First-principles data

Cs2RhCl2Br4 (space group I4/mmm) by SevenNet-0 (machine-learned potential) (remark: without LO-TO splitting) => highest-frequency Γ mode without LO–TO splitting 302 cm-1
rocksalt InN by PBEsol (remark: without LO-TO splitting) => highest-frequency Γ mode without LO–TO splitting 277 cm-1 [observed: InN (F-43m): highest zone-centre phonon = 457 cm⁻¹ (film, Raman scattering)]
NaAg2InCl6 (space group R3) by MACE-MPA-0 (machine-learned potential) (remark: without LO-TO splitting) => highest-frequency Γ mode without LO–TO splitting 262 cm-1
MnCo6 (space group C2/m) by MEAM (force field) (remark: without LO-TO splitting) => highest-frequency Γ mode without LO–TO splitting 253 cm-1
Pt2NiAgCu8 (space group P2/m) by MACE-MPA-0 (machine-learned potential) (remark: without LO-TO splitting) => highest-frequency Γ mode without LO–TO splitting 230 cm-1
CrIrGa (space group P3m1) by HSE06 (remark: without LO-TO splitting) => highest-frequency Γ mode without LO–TO splitting 282 cm-1
TiWCo5RhAl4 (space group Pmmm) by MACE-MPA-0 (machine-learned potential) (remark: without LO-TO splitting) => highest-frequency Γ mode without LO–TO splitting 342 cm-1
Cu3AuPd6 (space group C2) by EAM (force field) (remark: without LO-TO splitting) => highest-frequency Γ mode without LO–TO splitting 218 cm-1
IrCo (space group I4_1/amd) by PET-OMat-S (machine-learned potential) (remark: without LO-TO splitting) => highest-frequency Γ mode without LO–TO splitting 220 cm-1
Au2CdSiS2Se2 (space group Fmm2) by r2SCAN (remark: without LO-TO splitting) => highest-frequency Γ mode without LO–TO splitting 451 cm-1
C20H12N4S4 (space group C2/c), P = 2 GPa by r²SCAN+D3(BJ) (remark: without LO-TO splitting) => highest-frequency Γ mode without LO–TO splitting 3272 cm-1
Pb7Se3Te4 (space group R3m) by MACE-MPA-0 (machine-learned potential) (remark: without LO-TO splitting) => highest-frequency Γ mode without LO–TO splitting 164 cm-1
Hf6CN2 (space group P-31m) by PBEsol (remark: without LO-TO splitting) => highest-frequency Γ mode without LO–TO splitting 606 cm-1
ZnMoSe4 (space group P2/c) by PET-OMAD-S (machine-learned potential) (remark: without LO-TO splitting) => highest-frequency Γ mode without LO–TO splitting 267 cm-1
LiSeAsO (space group Cm) by PBEsol (remark: without LO-TO splitting) => highest-frequency Γ mode without LO–TO splitting 766 cm-1
FeNi3S4 (space group P-43m) by PET-OMat-S (machine-learned potential) (remark: without LO-TO splitting) => highest-frequency Γ mode without LO–TO splitting 376 cm-1